PBEsol run on wurtzite InP, +1.5% axial strain in the [1-100] direction (remark: without LO-TO splitting) finished: highest phonon wavenumber at q = 0 (without LO–TO splitting) = 324 cm⁻¹ [experiment: InP (F-43m): highest zone-centre phonon 304 cm⁻¹ (at room temperature, by Raman scattering, on a single crystal)]
PBEsol run on ε-SnAg3 (space group Pmmn) (remark: without LO-TO splitting) finished: highest phonon wavenumber at q = 0 (without LO–TO splitting) = 161 cm⁻¹
EAM (force field) run on AlAuTi (space group Immm) (remark: without LO-TO splitting) finished: highest phonon wavenumber at q = 0 (without LO–TO splitting) = 283 cm⁻¹
r²SCAN run on ordered Mg0.5Hg0.5Se0.75Te0.25 (space group R3m), (11-20) in-plane biaxial strain of +1% (remark: without LO-TO splitting) finished: highest phonon wavenumber at q = 0 (without LO–TO splitting) = 308 cm⁻¹
r²SCAN run on RuNb2 (space group P-3m1), under 8 GPa (remark: without LO-TO splitting) finished: highest phonon wavenumber at q = 0 (without LO–TO splitting) = 260 cm⁻¹
r²SCAN+D4 run on ordered Al0.8Ga0.2N (space group Immm), (001) in-plane biaxial strain of -2.4% (remark: without LO-TO splitting) finished: highest phonon wavenumber at q = 0 (without LO–TO splitting) = 830 cm⁻¹
PBEsol run on Ga2PdPt3Y2 (space group P3m1) (remark: without LO-TO splitting) finished: highest phonon wavenumber at q = 0 (without LO–TO splitting) = 197 cm⁻¹
MACE-MPA-0 (machine-learned potential) run on ZnRbP (space group P63/mmc) (remark: without LO-TO splitting) finished: highest phonon wavenumber at q = 0 (without LO–TO splitting) = 267 cm⁻¹